Simulation summary

| crystal | space group | case | theory | remark | volume [Å³ per atom] | measured |
|---|---|---|---|---|---|---|
| ZrTe$_{2}$ | R$\bar{3}$m, no. 166 | +2.4% uniaxial strain along [11-20] | r2SCAN+D3(BJ) | - | 32 | - |
| Zn$_{3}$CdHg$_{2}$Se$_{4}$Te$_{2}$ | Cm, no. 8 | - | r2SCAN+rVV10 | - | 27 | - |
| W$_{3}$Si$_{4}$ | I4/mmm, no. 139 | - | PET-OMat-S (machine-learned potential) | - | 14 | - |
| Ti2Au2InGa3 | Fmmm | - | HSE06 | - | 17 | - |
| InAlO$_{3}$ | R3m, no. 160 | -1.2% biaxial strain in the (11-20) plane | PBEsol | - | 11 | - |
| Rb$_{2}$CrF$_{5}$ | P4/mmm, no. 123 | +3% biaxial strain in the (001) plane | HSE06 | - | 20 | unstrained Rb2CrF5 (Pnma): volume 16.11 Å³/atom (diffraction) |
| ordered ScTe$_{0.5}$Se$_{0.5}$ | P$\bar{6}$m2, no. 187 | +3% uniaxial strain along [0001] | PBEsol | - | 22 | - |
| Zr$_{3}$Pt$_{3}$Ge$_{2}$C | I$\bar{4}$m2, no. 119 | - | r2SCAN+rVV10 | - | 18 | - |
| Mo3WO12 | Cm | - | PBE0 | - | 14 | - |
| La$_{2}$S$_{3}$ | Fddd, no. 70 | - | PBEsol | - | 31 | La2S3 (Pnma): volume 25.78 Å³/atom (diffraction) |
| Ti$_{3}$MoCuNi | I4/mmm, no. 139 | +1% biaxial strain in the (110) plane | r2SCAN | - | 15 | - |
| IrSF | P3m1 | at 4 GPa | HSE06+D3 | - | 14 | - |
| Mo3Rh5 | Amm2 | - | N12 | - | 14 | - |
| InSbO$_{2}$ | P6$_{3}$/mmc, no. 194 | - | SevenNet-0 (machine-learned potential) | - | 17 | - |
| Pt$_{3}$Cd | Pm$\bar{3}$m, no. 221 | - | PBEsol | - | 16 | - |
| Al2B3N5 | Imm2 | at 3 GPa | PBEsol | - | 7 | - |
| kesterite-type Cu$_{2}$ZnGeTe$_{4}$ | - | - | r2SCAN+SOC | - | 27 | - |
| Cd$_{2}$MnS$_{3}$ | P6$_{3}$mc, no. 186 | - | PBEsol | not the ground state | 23 | - |
| Ge5Si2C | P3m1 | +1.5% uniaxial strain along [11-20] | r2SCAN | - | 19 | - |
| TaNb$_{5}$N$_{6}$ | P$\bar{6}$, no. 174 | - | HSE06 | - | 11 | - |
| WMoPt2 | Pmmm | - | LAK | - | 16 | - |
| WNiCu2 | P4mm | - | LDA | - | 12 | - |
| MgHgGe$_{2}$P$_{4}$ | I$\bar{4}$, no. 82 | - | PBEsol | - | 22 | - |
| Mg$_{2}$Y$_{2}$Cu$_{2}$AsP$_{3}$ | Cm, no. 8 | - | r2SCAN+D3(BJ)-ATM | - | 19 | - |